{"compound": "CdSnSbP", "space_group": "Cc, monoclinic", "method": "HSE06", "formation energy per atom [eV atom⁻¹]": -0.11}
{"compound": "α-Ta₂C", "experiment": "formation enthalpy -200 kJ/mol, or -0.692 eV per atom (give or take 0.033, derived from data at 1,740 to 1,900 K, at 298 K, from equilibrium pressures of CO)", "method": "r2SCAN", "formation energy per atom [eV atom⁻¹]": -0.69}
{"compound": "Ba2CaRhV2F14", "space_group": "C2/c", "method": "r2SCAN+U", "formation energy per atom [eV atom⁻¹]": -3.43}
{"compound": "RaCa₂Y₆O₁₂", "space_group": "P-6, hexagonal", "method": "r2SCAN", "formation energy per atom [eV atom⁻¹]": -3.59}
{"compound": "MgV₂TeO₇", "space_group": "P-1, triclinic", "method": "r2SCAN", "formation energy per atom [eV atom⁻¹]": -2.33}
{"compound": "Sr₂Sc₂O₅", "space_group": "Cmce, orthorhombic", "method": "HSE06", "formation energy per atom [eV atom⁻¹]": -3.11}
{"compound": "DyIr2Si2", "space_group": "P4/nmm", "method": "r2SCAN", "formation energy per atom [eV atom⁻¹]": -1.16}
{"compound": "Fe4Ni", "space_group": "Fmmm", "method": "r2SCAN", "formation energy per atom [eV atom⁻¹]": -0.02}
{"compound": "NdFe₄Sb₁₂ skutterudite", "method": "r2SCAN", "formation energy per atom [eV atom⁻¹]": -0.11}
{"compound": "K₂NaInP₂", "space_group": "Ibam, orthorhombic", "method": "HSE06", "formation energy per atom [eV atom⁻¹]": -0.50}
{"compound": "Ti₆CrRh₅", "space_group": "Cmmm, orthorhombic", "method": "r2SCAN", "formation energy per atom [eV atom⁻¹]": -0.70}
{"compound": "MgSnAsP", "space_group": "Cc", "method": "r2SCANh", "formation energy per atom [eV atom⁻¹]": -0.42}
{"compound": "Cu₅Ge₃", "space_group": "P6₃/mcm, hexagonal", "method": "r2SCAN+rVV10", "formation energy per atom [eV atom⁻¹]": 0.21}
{"compound": "GdCo₂B₂", "space_group": "I4/mmm, tetragonal", "method": "r2SCAN", "formation energy per atom [eV atom⁻¹]": -0.48}
{"compound": "Pt₃GaB", "space_group": "R32, rhombohedral", "method": "r2SCAN", "formation energy per atom [eV atom⁻¹]": -0.45}
{"compound": "Ca₂CrNbO₆", "space_group": "P2₁/c, monoclinic", "method": "r2SCAN+U", "formation energy per atom [eV atom⁻¹]": -3.13}